Simulation summary

compound & space group & system & theory & remark & result & expt. \\
\hline
TaP & P-6m2 & on the lattice of MoP & r²SCAN & - & ρph(300 K) in the ab plane 20.31 micro-ohm cm; phonon contribution to the c-axis resistivity at 300 K 9.135 micro-ohm cm; electron-phonon coupling constant λ 0.081; average distance an electron travels between collisions at 300 K 30.29 nm & unstrained TaP (I41md): resistivity 77.98 μΩ cm (single crystal, in the basal plane, 300 K, dc transport in a PPMS) \\
Al2PN & #160 & - & GGA-PBEsol & - & Voigt–Reuss–Hill shear modulus 51.34 GPa; E_VRH 133.6 GPa; elastic stiffness constant C11 173.1 GPa; elastic stiffness constant C12 63.01 GPa; elastic stiffness constant C13 70.00 GPa; elastic stiffness constant C33 277.1 GPa & - \\
alpha-AlF3 & R-3c & - & GGA-PBEsol & - & c 12.58 Å; calculated density 3.147 g/cm^3; mean nearest-neighbour distance 1.818 Å; shortest center-to-vertex distance in the Al coordination polyhedron 1.818 Å; longest Al bond length in the first coordination shell 1.818 Å & a = 4.92, c = 12.48 Å (D0_14), density 3.1 g/cm³ (trigonal) \\
β-HgS & F-43m & - & PET-OMAD-S (machine-learned potential) & - & volume per atom 25.3 Å³ per atom & volume 25.05 Å³/atom (diffraction) \\
D022 TiAl3 & - & under uniaxial strain of +1.6% in the [001] direction, other dimensions fixed & PET-MAD-S 1.6 (machine-learned potential) & without LO-TO splitting & highest Γ-point phonon frequency 343 cm-1 & - \\
GaAl2AsN4 & #121 & - & PET-OMat-S (machine-learned potential) & - & volume per atom 12.1 Å³ per atom & - \\
Mg2Ni3P & R-3m & - & GGA-PBE & - & average DOS within approximately ±0.2 eV of the Fermi level 0.530 states/eV per atom & - \\
ScGaN2 & #166 & constrained to the ScInN2 lattice & GGA-PBEsol & - & calculated minimum direct band gap 1.760 eV & - \\